DFT results

Q: What does r2SCAN give for monoclinic Y2HfTiO7 (space group Cm, #8) (remark: doubtful)?
A: The harmonic mean of the directional hole effective masses is 3.590 m₀.

Task: estimate the PBE result for tetragonal Ti2TaNi2Al11 (space group P4mm, #99) (+3% biaxial strain in the (100) plane).
Answer: cell volume per atom 15.7 Å³/atom

Q: What does PBEsol give for monoclinic ordered Ga0.2Al0.8P (space group Cm, #8) (+2% biaxial strain in the (001) plane, other dimensions held)?
A: The electron band mass is 0.34 m₀.

Q: What does r2SCAN give for cubic Mg2TlIn (space group F-43m, #216)?
A: The E_f is 0.06 eV per atom.

Task: estimate the optB88-vdW result for a 2D form of NbMoTe4.
Answer: electronic density of states near the Fermi level (within about 0.2 eV) 0.747 states/eV per atom

Q: What does HSE06 give for tetragonal ScPb2SbO6 (space group P4/mmm, #123) (-3% uniaxial strain along [110])?
A: The calculated minimum direct band gap is 3.179 eV.

When LiCaAlF6 (P-31c) is measured, the volume is 11.63 Å³/atom (diffraction).
Task: estimate the PBEsol result for colquiriite LiCaAlF6.
Answer: cell volume per atom 11.6 Å³/atom

Task: estimate the PBEsol result for ErNb (space group P-6m2) (on the lattice of ErHf).
Answer: net magnetization 1.30 μB per atom

Q: What does PW91 give for a 2D form of NaGaSSe?
A: The electronic density of states near the Fermi level (within about 0.2 eV) is 1.383 states/eV per atom.

Q: What does PBE+D3(BJ) give for orthorhombic W2MoVS8 (space group Pmm2, #25)?
A: The cell volume per atom is 17.1 Å³/atom.

Task: estimate the PBEsol result for tetragonal HgSnS2 (space group P4mm, #99) (remark: doubtful: it includes the strain energy of another functional's geometry).
Answer: E_f -0.15 eV per atom

Experiment gives unstrained LaAlO3 (perovskite) a band gap of 5.6 eV (d-state bandgap).
Task: estimate the HSE06@PBE result for cubic LaAlO3 (space group Pm-3m, #221) (+3% uniaxial strain along [110]).
Answer: calculated electronic band gap 4.79 eV

Task: estimate the SevenNet-0 (machine-learned potential) result for monoclinic Co10Pd5Ni (space group Pm, #6) (+1% uniaxial strain along [001]).
Answer: cell volume per atom 12.5 Å³/atom

Task: estimate the PBEsol result for tetragonal Sc6HgAlC2 (space group P4/mmm, #123).
Answer: a-axis lattice constant 4.461 angstrom, c lattice constant 8.990 angstrom, mass density 4.839 g/cm3, average nearest-neighbor distance 2.419 angstrom, minimum first-shell coordination distance d_min of Hg 3.154 angstrom and d_max from Hg to its first coordination shell 3.180 angstrom

Q: What does SevenNet-l3i5 (machine-learned potential) give for rhombohedral Zn2HfGeO6 (space group R3, #146)?
A: The minimum optical phonon frequency ω_min at the Γ point (imaginary modes negative) is 74.64 cm-1.

Task: estimate the PBE result for monoclinic Y2HgZrO6 (space group P21/c, #14).
Answer: electron band mass 1.15 m₀

Q: What does PBEsol give for SnGe3Si2N8 (space group Pm)?
A: The minimum first-shell coordination distance d_min of N is 1.706 angstrom and the d_max from N to its first coordination shell is 2.008 angstrom.

Q: What does PBE+U give for trigonal ordered K1.5Na0.5MnF4 (space group P-3m1, #164)?
A: The net magnetization is 0.71 μB per atom.

Q: What does AM05 give for monoclinic ordered CuIn0.5Al0.5O2 (space group C2/m, #12) (+0.5% biaxial strain in the (001) plane)?
A: The electron band mass is 0.52 m₀.

Task: estimate the PBE+D3(BJ) result for hexagonal NbMoS4 (space group P-6m2, #187).
Answer: cell volume per atom 17.9 Å³/atom

Q: What does PBEsol give for α-Sr2CrO4?
A: The net magnetization is 0.28 μB per atom.

Task: estimate the PBEsol result for rhombohedral La2MnFeO6 (space group R-3, #148) (+1% uniaxial strain along [0001]) (remark: not the ground state).
Answer: electronic density of states near the Fermi level (within about 0.2 eV) 0.302 states/eV per atom, electron spin polarization in an energy window around E_F -99.91 %, maximum atom-resolved spin moment 3.585 μ_B, E_strained − E_unstrained 0.709 meV per atom and applied uniaxial stress (σ > 0 for tension) 2.147 GPa

Q: What does PW91 give for tetragonal CaMgF4 (space group P4/mmm, #123)?
A: The calculated minimum direct band gap is 6.306 eV.

Task: estimate the PBEsol result for a 2D form of GaTe (+2% uniaxial strain in its plane, at right angles to a shortest lattice vector).
Answer: CBM depth below vacuum 3.90 eV

Task: estimate the GFN1-xTB (tight binding) result for GeSi4C5 (space group I-4).
Answer: harmonic mean of the directional hole effective masses 0.701 m₀

Q: What does PET-OMat-S (machine-learned potential) give for monoclinic CaTi2S4 (space group P2/m, #10)?
A: The E_f is -1.58 eV per atom.

As measured, Mg0.5Zn0.5O (alloy) has a band gap of 4.5 eV (film, metastable solid solution).
Task: estimate the HSE06@PBE result for MgZnO2 (space group P3m1) (+3% biaxial strain in the (0001) plane, other dimensions held).
Answer: calculated electronic band gap 2.94 eV

Task: estimate the TPSS result for orthorhombic HgSnSeTe (space group Ima2, #46) (at 6 GPa).
Answer: cell volume per atom 24.3 Å³/atom

Q: What does PBEsol give for AlNO4 (space group P3121) (+4.5% shear strain between [0001] and [1-100]) (remark: doubtful)?
A: The harmonic mean of the directional hole effective masses is 5.156 m₀.

Q: What does r2SCAN give for rhombohedral ScTe2Sb3Se (space group R3m, #160) (remark: doubtful)?
A: The electronic density of states near the Fermi level (within about 0.2 eV) is 0.110 states/eV per atom.

Q: What does r²SCAN+rVV10 give for a 2D form of SnSe?
A: The calculated electronic band gap is 0.91 eV.

Q: What does CHGNet 0.3.0 (machine-learned potential) give for tetragonal YBaCuFeO5 (space group P4mm, #99)?
A: The cell volume per atom is 13.7 Å³/atom.